Simulation summary

| Formula | Space group | System | experimental value | Theory | Magnetic moment [μ_B/atom] |
|---|---|---|---|---|---|
| full-Heusler TiCo₂Ge | - | in the TiCo₂Si lattice | unstrained TiCo2Ge (L2_1 Heusler, Fm-3m): saturation moment per atom 0.485 μB (5 K, SQUID magnetometry) | MS2 | 0.50 |
| Ba₂SrMnReO₈ | R3m | - | - | HSE06 | 0.31 |